DFT results

ordered In0.25Ga0.75N [No. 25], neutral vacant nitrogen site (next to 2 Ga and 2 In), 32 atoms per supercell by HSE06 (remark: doubtful) => calculated width of the largest electronic gap close to EF 2.216 eV, cell spin magnetic moment 1 Bohr magnetons; vs expt.: In0.25Ga0.75N (alloy, P63mc): band gap 2.55 eV (film, 105 nm, 295 K, optical transmission)